At the DFT (PBEsol) level, YPt3P (space group P4mm) shows a V/N of 17.0 Å3/atom.
At the MS1 level, orthorhombic Zr3C (space group Immm) shows a V/N of 19.2 Å3/atom.
At the DFT (PBEsol) level, monoclinic BaAgSbSe3 (space group P21/m) shows a V/N of 27.1 Å3/atom.
According to WC, cubic LiBa2RuO6 (space group Fm-3m) has a V/N of 12.9 Å3/atom.
At the PET-OMat-S (machine-learned potential) level, orthorhombic WMoSiGe3 (space group Amm2) shows a V/N of 14.9 Å3/atom.
At the DFT (PBEsol) level, rhombohedral Cd4SSe2Te (space group R3m) (+1% biaxial strain in the (10-10) plane) shows a V/N of 28.9 Å3/atom.
According to GFN1-xTB (tight binding), GeSi10C (space group P3m1) (-1% biaxial strain in the (0001) plane) has a V/N of 20.0 Å3/atom.
According to DFT (LDA), hexagonal BaCu2Si (space group P63/mmc) has a V/N of 20.1 Å3/atom.
According to PET-OMat-S (machine-learned potential), hexagonal YTlSe2 (space group P63/mmc) (+1% biaxial strain in the (0001) plane) has a V/N of 29.9 Å3/atom.
According to HSE06+D3(BJ), monoclinic SnPtS2Te2 (space group P2/m) (-2.4% uniaxial strain along [100]) has a V/N of 23.4 Å3/atom.
At the PET-OMat-S (machine-learned potential) level, monoclinic VZn2Ga (space group C2/m) shows a V/N of 14.2 Å3/atom.
According to mBEEF, cubic La3AlC (space group Pm-3m) has a V/N of 28.0 Å3/atom.
At the PBEsol+D3(BJ) level, monoclinic LiHgBr3 (space group C2/m) (+1% biaxial strain in the (001) plane) shows a V/N of 26.5 Å3/atom.
According to DFT (PBEsol), tetragonal CuZn2GaTe4 (space group I-42m) (+1.6% biaxial strain in the (100) plane) has a V/N of 27.7 Å3/atom.
According to PET-OMAD-S (machine-learned potential), TaNb3P2N2 (space group Cm) has a V/N of 13.3 Å3/atom.
According to DFT (r2SCAN), tetragonal Sn3CGe2 (space group I-4m2) has a V/N of 24.1 Å3/atom.
At the r²SCAN+D3(BJ) level, orthorhombic Sr2SnO4 (space group Cmce) (-1% biaxial strain in the (100) plane) shows a V/N of 14.5 Å3/atom.
At the DFT (LDA) level, tetragonal Ba2Zn2OSe2F2 (space group I4/mmm) shows a V/N of 18.0 Å3/atom.
According to PET-OMat-S (machine-learned potential), monoclinic Cu2HgSnSTe3 (space group Cm) (at 3 GPa) has a V/N of 27.0 Å3/atom.
At the PET-OMat-S (machine-learned potential) level, rhombohedral Al5P3Bi2 (space group R3m) shows a V/N of 25.2 Å3/atom.
According to PBEsol+D3, monoclinic Zn2Cd2STe3 (space group C2) has a V/N of 28.0 Å3/atom.
According to DFT (PBEsol), tetragonal HfTa2Ru3 (space group P4/mmm) has a V/N of 15.8 Å3/atom.
According to DFT (PBEsol), LiAgS (space group Cmme) has a V/N of 18.5 Å3/atom.
According to DFT (LDA), rocksalt InN (space group Fm-3m) (+1% uniaxial strain along [111]) has a V/N of 12.4 Å3/atom. Measurements on unstrained InN (P63mc) find a volume of 15.39 Å³/atom (diffraction).
At the optB88-vdW level, AlSiTe (space group R-3m) shows a V/N of 27.6 Å3/atom.
At the hybrid DFT (HSE06) level, monoclinic YW5 (space group P2/m) shows a V/N of 17.1 Å3/atom.
At the DFT (r2SCAN) level, Rb2BeCdAs2 (space group P-4m2) shows a V/N of 26.8 Å3/atom.
According to DFT (PBEsol), cubic Pt7Cu (space group Fm-3m) has a V/N of 14.6 Å3/atom. Experimentally, Pt7Cu (Fm-3m) has a volume of 14.77 Å³/atom (diffraction).
At the PBEsol0 level, orthorhombic HfS2 (space group Pca21) shows a V/N of 19.2 Å3/atom.
At the DFT (r2SCAN) level, orthorhombic Hf2N2Se (space group Immm) shows a V/N of 17.3 Å3/atom.
According to DFT (PBEsol), orthorhombic Al3GaN2As2 (space group Amm2) has a V/N of 15.8 Å3/atom.
According to PET-OMat-S (machine-learned potential), trigonal In2GaAs3 (space group P3m1) has a V/N of 27.7 Å3/atom.